Task: estimate the r²SCAN result for Bi₂₄Sb₂O₄₁ (space group P222).
Answer: net magnetic moment μ 0.00 μ_B/atom

Q: What does r²SCAN give for Ti₃SnO₈ (space group Cmmm)?
A: The shear modulus G is 112 GPa and the elastic modulus (E) is 290 GPa.

Q: What does r²SCAN give for V₄CrOs (space group Cmmm)?
A: The net magnetic moment μ is 0.00 μ_B/atom.

Q: What does r2SCAN0 give for Ba₂CrO₅ (space group C2/m)?
A: The calculated lowest direct bandgap is 3.60 eV, the volumetric mass density is 4.68 g/cm³ and the decomposition energy (negative if stable) is 85 meV/atom.

Task: estimate the r2SCAN+U result for the (201) Mg₆ZnMnO₈ surface (space group P4/mmm).
Answer: surface energy γ 1.29 J/m²

Task: estimate the r²SCAN result for FeSb3O7 (space group P21).
Answer: average volume per atom 13.2 Å3/atom

Task: estimate the HSE06 result for BiAl₂S₄ (space group P4/nnc).
Answer: lattice thermal conductivity along the most conductive direction at room temperature from the Boltzmann transport equation with HSE06 7.43 W/m·K

Q: What does r²SCAN give for Li2SnSe3 (space group C2/m)?
A: The average volume per atom is 21.3 Å3/atom.
Experimentally, Li2SnSe3 (Cc) has a volume of 25.08 Å³/atom (173 K, diffraction).

Q: What does r²SCAN give for Mg₂Zr (space group C2/m)?
A: The average volume per atom is 22.3 Å3/atom.

Task: estimate the r2SCAN+U+rVV10 result for triclinic CuV₂O₆.
Answer: net magnetic moment μ 0.00 μ_B/atom

Task: estimate the strained cells' levels (r2SCAN, without spin-orbit coupling) result for Cd₃Te₂Se (space group Cc).
Answer: deformation potential E_def of the valence band 1.9 eV

Task: estimate the r²SCAN result for Li8Mg (space group I4/mmm).
Answer: formation energy per atom -0.01 eV/atom

Q: What does isotropic Eliashberg theory in r2SCAN give for D019 MgCd₃ (space group P6₃/mmc)?
A: The isotropic Eliashberg T_c is 0.0 K.
As measured, it has a superconducting temperature of 0.185 K (DO_19).

Q: What does Boltzmann equation in PET-MAD, on a structure that the potential relaxed and DFT didn't give for InP (space group F-43m) (temperature: 300, grain: 20)?
A: The average lattice thermal conductivity at room temperature from the Boltzmann transport equation with a machine-learned potential is 68.08 W/m·K, the lattice thermal conductivity along the most conductive direction at room temperature from the Boltzmann transport equation with a machine-learned potential is 68.08 W/m·K, the smallest eigenvalue of κ_lat (ML potential, phonon BTE, T = 300 K) is 68.08 W/m·K, the max-to-min anisotropy ratio of the phonon thermal conductivity at room temperature from BTE calculations with a machine-learned force field is 1.00, the mean lattice contribution to the thermal conductivity at room temperature with all elements monoisotopic (Boltzmann equation, machine-learnt potential) is 68.66 W/m·K and the average phonon linewidth-to-frequency ratio at room temperature from the Boltzmann transport equation with a machine-learned interatomic potential is 0.28 %.
In experiments on InP (F-43m), the thermal conductivity is 68 W/(m K) (cubic, 300 K).

Task: estimate the r²SCAN result for In₄SnSe₄ (space group Pa3̄).
Answer: net magnetic moment μ 0.00 μ_B/atom

Q: What does HSE06 give for Sc₂GeTe₄ (space group C2/m)?
A: The lattice thermal conductivity along the most conductive direction at room temperature from the Boltzmann transport equation with HSE06 is 1.04 W/m·K.

Task: estimate the r2SCAN, with independent particles result for Ba₂Nb₅O₉ (space group P4/mmm).
Answer: film k at 365 nm 1.23 and thin-film refractive index (n) at λ = 365 nm 2.01

Q: What does strained cells' stresses (r2SCAN) give for BaTe₃O₇ (space group P2₁/c)?
A: The P-wave modulus M as provided to AMSET is 64 GPa.

Q: What does r2SCAN+U give for delafossite CuFeO2 (space group R-3m)?
A: The compression modulus is 159 GPa.
Experiment gives CuFeO2 (R-3m) a bulk modulus of 156 GPa (3-layer polytype, powder, high-pressure XRD to 10 GPa).

Q: What does r2SCAN, for the best-conducting or the mean polarisation give for YPdAl (space group Pnma) (remark: above a zero of ε1 at 2.45 eV that is too damped to count)?
A: The lowest plasmon excitation energy (polarization-averaged or polarized along the best-conducting direction) is 13.96 eV.

Q: What does r2SCAN+rVV10 give for CdI2-type VCl₂ (temperature: 300) (remark: without scattering by spins)?
A: The highest directional κ_L at room temperature (r2SCAN+vdW) is 16.8 W/m·K, the average LTC at room temperature excluding isotope scattering, from r2SCAN Boltzmann transport calculations is 12.00 W/m·K, the lattice thermal conductivity along the a axis at room temperature from the Boltzmann transport equation with r2SCAN is 16.75 W/m·K, the r2SCAN lattice thermal conductivity κ_L in the b direction at room temperature from the phonon Boltzmann equation is 16.75 W/m·K and the lattice contribution to the c-axis thermal conductivity at room temperature from Boltzmann transport theory at the r2SCAN level is 1.75 W/m·K.

Q: What does HSEsol give for NaScSnO4 (space group Pmc21)?
A: The formation energy per atom is -2.53 eV/atom.

Q: What does PBEsol give for YTa₂N₄ (space group Cmcm)?
A: The intrinsic resistivity at 300 K is 123.2 μΩ-cm.

Task: estimate the r²SCAN result for PbAu₃O₆ (space group C2/m).
Answer: average volume per atom 14.7 Å3/atom